DFT results

| Compound | Symmetry | Case | Theory | Result | lab value |
|---|---|---|---|---|---|
| MnGa | P4/mmm | lattice fixed to that of TiGa | DFT-PBEsol | density of states within about 0.2 eV of the Fermi level 0.573 states/eV per atom; mean Fermi velocity 4.586 10⁵ m/s; spin polarisation near the Fermi level -33.61 %; largest spin moment on one atom 2.752 μB | - |
| cubic NbC | - | - | DFT-PBE | density of states within about 0.2 eV of the Fermi level 0.370 states/eV per atom; mean Fermi velocity 8.034 10⁵ m/s; shear modulus (Hill average) 212.7 GPa; Young's modulus (Hill average) 517.5 GPa; elastic constant C11 676.8 GPa; elastic constant C12 118.2 GPa | shear modulus = 182 GPa, Young's modulus = 455 GPa (nanoindentation), C11 = 620 GPa (rock salt, single crystal), C12 = 200 GPa (rock salt, single crystal) |